Crystal & Space group & Case & Method & Valence band maximum below the vacuum level [eV] & lab value \\
\hline
AlInPSb (11-20) surface & #156 & 6.4 Å film & PBE & 4.9 & - \\
Al3NPAs & P3m1 & (11-20) surface, 7.3 Å film & PBEsol & 5.3 & - \\
BiSbSeTe2 & #12 & ultrathin sheet, 3 layers & PBE+D3 & 4.8 & - \\
GaO4P (1 0 0) surface & #82 & 7.4 Å film & HSE06 & 9.8 & - \\
BaS3Se (1 0 0) surface & #11 & 16.3 Å film & PBEsol+D3(BJ) & 4.8 & - \\
AsIn & - & thin (110)-oriented layer, about 9 Å thick & LDA & 5.1 & - \\
HfOS (0 0 1) surface & #198 & 5.6 Å film & LDA & 6.1 & - \\
ordered Sn0.5Si0.5O2 (1 1 0) surface & #20 & 15.3 Å film & PBE0@PBE & 10.1 & - \\
Ge3SSeTe (0 1 0) surface & #8 & 4.0 Å film & rev-vdW-DF2 & 5.2 & - \\
BrCdNZn (11-20) surface & #160 & 5.2 Å film & SCAN & 5.2 & - \\
OSn & #31 & ultrathin sheet, 4 layers & LDA & 5.2 & OSn (P4/nmm): ionisation energy 4.65 eV (film, p-type, measured in air, photoelectron spectroscopy in air) \\
Ca3S2Se & P-6m2 & (11-20) surface, 10.0 Å film & PBEsol & 4.4 & - \\
ordered In0.5Ga0.5Se & #164 & ultrathin sheet, 2 layers & LDA & 5.9 & - \\
ILi (10-10) surface & #186 & 4.0 Å film & TPSS & 6.7 & ILi (Fm-3m): ionisation energy 7.3 eV (photoemission threshold) \\
ordered GeS0.5Se0.5 & #11 & ultrathin sheet, 1 layer & PBEsol & 4.8 & GeS0.5Se0.5 (alloy, Pnma): ionisation energy 5.6 eV (XPS) \\
Al2As3Ga (1 0 0) surface & #119 & 8.0 Å film & PBE+D3(BJ) & 5.1 & - \\